DFT results

Crystal & Symmetry & System & Theory & Remark & Volume [A^3/atom] & lab value \\
\hline
ZrMg2N2 & P-3m1 & -1% uniaxial strain along [0001] & rSCAN & - & 13.5 & - \\
kawazulite (Bi2Te2Se) & - & - & rev-vdW-DF2 & - & 33.9 & - \\
MoBa3O6 & C2/m & +2% biaxial strain in the (010) plane & DFT (PBEsol) & - & 16.8 & - \\
Zn6Pd3Ti2Zr & Imm2 & - & HISS & - & 15.1 & - \\
ZnBa2O2Br2 & C2/m & - & DFT (PBEsol) & - & 24.1 & - \\
Hf3Te & Pm-3m & - & r2SCAN+SOC & - & 21.2 & - \\
AgNiIrBa & R3m & - & MACE-MPA-0 (machine-learned potential) & - & 23.5 & - \\
Nb2C & P-3m1 & - & SevenNet-0 (machine-learned potential) & - & 14.3 & - \\
ZrTl2F6 & P-3m1 & +2% biaxial strain in the (0001) plane & DFT (r2SCAN) & - & 17.7 & - \\
C11b Cr2Al & I4/mmm & - & optB88-vdW & - & 12.5 & - \\
W2MoZr3Si3 & Amm2 & - & DFT (r2SCAN) & - & 16.8 & - \\
SnScO2 & R-3m & - & DFT (PBEsol) & - & 14.7 & - \\
GaW2C & P6_3/mmc & at 6 GPa & DFT (PBEsol) & - & 12.7 & - \\
MgCa2PAs & Cmc2_1 & +0.8% biaxial strain in the (010) plane & WC & - & 24.5 & - \\
RuS2 (ruthenium disulphide) & Pnnm & - & DFT (PBEsol) & - & 15.0 & RuS2 (Pa-3): volume 14.72 Å³/atom (diffraction) \\
orthorhombic copper germanate & - & -1% uniaxial strain along [010] & r2SCAN+D3(BJ) & not the ground state & 11.7 & unstrained CuGeO3 (Pmma): volume 11.95 Å³/atom (diffraction) \\
Pt8Co & I4/mmm & at 5 GPa & PET-OMat-S (machine-learned potential) & - & 14.9 & - \\
GeO2 (germanium oxide) & C2/c & - & DFT (PBEsol) & - & 13.2 & GeO2 (P42/mnm): volume 9.26 Å³/atom (diffraction) \\
KSeS7 & Cm & - & r2SCAN+D3(BJ) & - & 26.7 & - \\
LiBC4N4 (lithium tetracyanoborate) & P-43m & - & DFT (PBEsol) & - & 16.6 & - \\
chalcopyrite zinc germanium arsenide & I-42d & -3% uniaxial strain along [100] & PBEsol+D3(BJ) & - & 21.6 & unstrained ZnGeAs2 (I-42d): volume 22.40 Å³/atom (diffraction) \\
Sn3InLu2O6 & C2/m & -3% biaxial strain in the (010) plane & HSEsol+SOC & - & 15.4 & - \\
wurtzite ZnSe & P63mc & +1% uniaxial strain along [1-100] & DFT (PBEsol) & - & 22.4 & unstrained ZnSe (P63mc): volume 22.39 Å³/atom (diffraction) \\
Al3CuTi2 & R-3m & +0.75% biaxial strain in the (11-20) plane & MACE-MPA-0 (machine-learned potential) & - & 15.5 & - \\